First-principles data

* ordered Cd<sub>0.5</sub>Zn<sub>0.5</sub>S [P-4m2], (001) in-plane biaxial strain of -4.5%: GGA-PBE unit-cell parameter a 3.820 Å, c lattice constant 6.060 Å, calculated density 4.544 g/cc, average nearest-neighbor distance ⟨d<sub>NN</sub>⟩ 2.394 Å, d<sub>min</sub>(Cd–first shell) 2.534 Å, maximum first-shell bond length around cadmium 2.534 Å
* wurtzite aluminum phosphide: GGA-PBEsol unit-cell parameter a 3.862 Å, c lattice constant 6.340 Å, calculated density 2.351 g/cc, average nearest-neighbor distance ⟨d<sub>NN</sub>⟩ 2.367 Å; vs expt.: AlP (F-43m): density = 2.42 g/cm³
* NbTi<sub>3</sub>O<sub>8</sub> [C222], (001) in-plane biaxial strain of +1%: GGA-PBE unit-cell parameter a 5.520 Å, b lattice parameter 9.822 Å, c lattice constant 5.405 Å, calculated density 4.131 g/cc, average nearest-neighbor distance ⟨d<sub>NN</sub>⟩ 1.972 Å, d<sub>min</sub>(O–first shell) 1.951 Å
* La<sub>2</sub>TiFeO<sub>6</sub> [P4/mmm]: GGA-PBEsol unit-cell parameter a 3.873 Å, c lattice constant 7.625 Å, calculated density 6.934 g/cc, average nearest-neighbor distance ⟨d<sub>NN</sub>⟩ 2.061 Å
* PbTiO<sub>2</sub>S [Amm2], external pressure of 8 GPa: GGA-PBE unit-cell parameter a 4.784 Å, b lattice parameter 5.582 Å, c lattice constant 5.621 Å, calculated density 7.061 g/cc, average nearest-neighbor distance ⟨d<sub>NN</sub>⟩ 2.111 Å, d<sub>min</sub>(Ti–first shell) 1.800 Å
* HfTiSSe3 [P3m1], +1.5% uniaxial strain along [11-20]: PBE+D3(BJ) unit-cell parameter a 3.582 Å, c lattice constant 11.76 Å, calculated density 6.238 g/cc, average nearest-neighbor distance ⟨d<sub>NN</sub>⟩ 2.559 Å, d<sub>min</sub>(Hf–first shell) 2.518 Å, maximum first-shell bond length around hafnium 2.662 Å
* Ag<sub>2</sub>H<sub>2</sub>OSe [Pm]: GGA-PBEsol unit-cell parameter a 4.204 Å, b lattice parameter 4.207 Å, c lattice constant 5.005 Å, calculated density 5.939 g/cc, average nearest-neighbor distance ⟨d<sub>NN</sub>⟩ 1.566 Å, cell angle beta (conventional cell) 99.03 deg
* MnFe3 [P4/mmm], -1% biaxial strain in the (110) plane: GGA-PBE unit-cell parameter a 4.028 Å, c lattice constant 2.774 Å, calculated density 8.211 g/cc, average nearest-neighbor distance ⟨d<sub>NN</sub>⟩ 2.445 Å, d<sub>min</sub>(Fe–first shell) 2.445 Å, maximum first-shell bond length around iron 2.445 Å
* NaLiTa2O6 [Cmmm]: r2SCAN meta-GGA unit-cell parameter a 7.661 Å, b lattice parameter 7.699 Å, c lattice constant 3.943 Å, calculated density 6.965 g/cc, average nearest-neighbor distance ⟨d<sub>NN</sub>⟩ 2.068 Å
* Pd<sub>4</sub>Au<sub>3</sub>Ag<sub>2</sub>Sn<sub>3</sub> [P-3m1], (11-20) in-plane biaxial strain of -2.4%: r2SCAN meta-GGA unit-cell parameter a 4.582 Å, c lattice constant 11.15 Å, calculated density 12.68 g/cc, average nearest-neighbor distance ⟨d<sub>NN</sub>⟩ 2.718 Å, d<sub>min</sub>(Ag–first shell) 2.752 Å, maximum first-shell bond length around silver 3.354 Å
* Nd<sub>3</sub>Mn<sub>2</sub>Sn<sub>7</sub> [Cmmm]: GGA-PBE unit-cell parameter a 4.734 Å, b lattice parameter 27.71 Å, c lattice constant 4.672 Å
* Tm<sub>2</sub>NiIn<sub>8</sub> [P4/mmm]: GGA-PBE unit-cell parameter a 4.612 Å, c lattice constant 12.05 Å
* HfGeSi2O8 [Pm], -1.5% biaxial strain in the (010) plane: GGA-PBEsol unit-cell parameter a 4.319 Å, b lattice parameter 2.900 Å, c lattice constant 8.791 Å, calculated density 6.564 g/cc, average nearest-neighbor distance ⟨d<sub>NN</sub>⟩ 1.819 Å, d<sub>min</sub>(Hf–first shell) 2.001 Å
* NaLiClI [R3m], at 2 GPa: GGA-PBE unit-cell parameter a 4.047 Å, c lattice constant 19.91 Å, calculated density 3.393 g/cc, average nearest-neighbor distance ⟨d<sub>NN</sub>⟩ 2.774 Å, d<sub>min</sub>(Cl–first shell) 2.721 Å, maximum first-shell bond length around chlorine 2.789 Å
* CdCrSe<sub>2</sub> [R3m], ε_[11-20] = -2%, uniaxial: GGA-PBEsol unit-cell parameter a 4.158 Å, c lattice constant 20.76 Å, calculated density 5.244 g/cc, average nearest-neighbor distance ⟨d<sub>NN</sub>⟩ 2.514 Å, d<sub>min</sub>(Cd–first shell) 2.608 Å, maximum first-shell bond length around cadmium 2.639 Å
* HfZr<sub>2</sub>Nb<sub>2</sub>N<sub>5</sub> [R3m]: r2SCAN meta-GGA unit-cell parameter a 3.186 Å, c lattice constant 38.95 Å, calculated density 8.972 g/cc, average nearest-neighbor distance ⟨d<sub>NN</sub>⟩ 2.237 Å, d<sub>min</sub>(Zr–first shell) 2.253 Å, maximum first-shell bond length around zirconium 2.310 Å
* epsilon-tantalum nitride [P-62m]: DFT-LDA unit-cell parameter a 5.148 Å, c lattice constant 2.876 Å, calculated density 14.71 g/cc, average nearest-neighbor distance ⟨d<sub>NN</sub>⟩ 2.063 Å, shortest interatomic distance involving Ta 2.025 Å; vs expt.: a = 5.185, c = 2.908 Å (ε, hexagonal, powder, Debye-Scherrer X-ray diffraction), density = 14.36 g/cm³ (hexagonal, theoretical (X-ray) density)
* LaPd<sub>2</sub>In [P6<sub>3</sub>/mmc], external pressure of 8 GPa: r2SCAN meta-GGA unit-cell parameter a 4.576 Å, c lattice constant 9.061 Å, calculated density 9.430 g/cc, average nearest-neighbor distance ⟨d<sub>NN</sub>⟩ 2.811 Å, d<sub>min</sub>(Pd–first shell) 2.745 Å, maximum first-shell bond length around palladium 3.049 Å; vs expt.: LaPd2In (P63/mmc) at ambient pressure: a = 4.644, c = 9.354 Å (293 K, diffraction)
* WTiSe<sub>2</sub>Te<sub>2</sub> [P-6m2], (0001) in-plane biaxial strain of +1.5%: rev-vdW-DF2 unit-cell parameter a 3.574 Å, c lattice constant 13.08 Å, calculated density 7.402 g/cc, average nearest-neighbor distance ⟨d<sub>NN</sub>⟩ 2.674 Å, d<sub>min</sub>(Ti–first shell) 2.601 Å, maximum first-shell bond length around titanium 2.601 Å
* HfZrS<sub>2</sub>Se<sub>2</sub> [C2], C2 atomic arrangement with 67% mixed pairs: r2SCAN meta-GGA unit-cell parameter a 8.462 Å, b lattice parameter 10.82 Å, c lattice constant 5.941 Å, calculated density 4.213 g/cc, average nearest-neighbor distance ⟨d<sub>NN</sub>⟩ 2.431 Å
* α-beryllium sulfate: r2SCAN meta-GGA unit-cell parameter a 4.493 Å, c lattice constant 6.914 Å, calculated density 2.500 g/cc, average nearest-neighbor distance ⟨d<sub>NN</sub>⟩ 1.497 Å; vs expt.: a = 4.493, c = 6.894 Å (tetragonal), density = 2.5 g/cm³ (tetragonal, 298 K)
* W2Mo [Fmmm]: GGA-PBEsol unit-cell parameter a 3.148 Å, b lattice parameter 4.451 Å, c lattice constant 13.37 Å, calculated density 16.44 g/cc, average nearest-neighbor distance ⟨d<sub>NN</sub>⟩ 2.725 Å
* AsPSe<sub>3</sub> [C2/m]: PBE+D3(BJ) unit-cell parameter a 13.22 Å, b lattice parameter 3.656 Å, c lattice constant 9.028 Å, calculated density 5.234 g/cc, average nearest-neighbor distance ⟨d<sub>NN</sub>⟩ 2.467 Å, cell angle beta (conventional cell) 94.67 deg
* KAg<sub>2</sub>AsO<sub>4</sub> [I-42m]: GGA-PBE unit-cell parameter a 5.991 Å, c lattice constant 7.209 Å, calculated density 5.054 g/cc, average nearest-neighbor distance ⟨d<sub>NN</sub>⟩ 2.051 Å; vs expt.: a = 5.903, c = 7.082 Å (293 K, diffraction)
* cubic PZO, relaxed from Pm-3m: GGA-PBEsol unit-cell parameter a 4.134 Å, calculated density 8.144 g/cc, average nearest-neighbor distance ⟨d<sub>NN</sub>⟩ 2.238 Å, shortest interatomic distance involving Pb 2.923 Å; vs expt.: a = 4.16 Å (cubic perovskite, paraelectric, 523 K), density = 7.9826 g/cm³ (cubic perovskite, 520 K, X-ray density from lattice constant)
* Ta9Re4Co [P63/mmc]: GGA-PBE unit-cell parameter a 8.162 Å, c lattice constant 8.399 Å
* ordered Mg<sub>0.375</sub>Zn<sub>0.625</sub>O [Pm]: r2SCAN meta-GGA unit-cell parameter a 7.640 Å, b lattice parameter 3.256 Å, c lattice constant 7.642 Å, calculated density 4.628 g/cc, average nearest-neighbor distance ⟨d<sub>NN</sub>⟩ 1.967 Å, cell angle beta (conventional cell) 94.83 deg
* rutile niobium dioxide: r2SCAN meta-GGA unit-cell parameter a 4.942 Å, c lattice constant 2.891 Å, calculated density 5.874 g/cc, average nearest-neighbor distance ⟨d<sub>NN</sub>⟩ 2.005 Å, d<sub>min</sub>(Nb–first shell) 2.005 Å, maximum first-shell bond length around niobium 2.076 Å; vs expt.: a = 4.84, c = 2.99 Å (rutile type, powder), density = 5.9 g/cm³ (rutile type)
* delta-titanium nitride: r2SCAN meta-GGA unit-cell parameter a 4.240 Å, calculated density 5.392 g/cc, average nearest-neighbor distance ⟨d<sub>NN</sub>⟩ 2.120 Å; vs expt.: a = 4.235 Å (powder X-ray diffraction), density = 5.43 g/cm³ (face-centred cubic)
* RuCo<sub>7</sub> [Amm2], ε_[010] = +2%, uniaxial: GGA-PBE unit-cell parameter a 2.520 Å, b lattice parameter 8.300 Å, c lattice constant 8.703 Å, calculated density 9.371 g/cc, average nearest-neighbor distance ⟨d<sub>NN</sub>⟩ 2.478 Å, d<sub>min</sub>(Ru–first shell) 2.520 Å
* ordered Mg<sub>0.5</sub>Zn<sub>0.5</sub>O [R3m]: GGA-PBE unit-cell parameter a 3.270 Å, c lattice constant 15.91 Å, calculated density 4.114 g/cc, average nearest-neighbor distance ⟨d<sub>NN</sub>⟩ 1.991 Å, d<sub>min</sub>(O–first shell) 1.985 Å, maximum first-shell bond length around oxygen 2.012 Å
* GaAlAs2 [P3m1]: GGA-PBE unit-cell parameter a 4.049 Å, c lattice constant 6.661 Å, calculated density 4.330 g/cc, average nearest-neighbor distance ⟨d<sub>NN</sub>⟩ 2.482 Å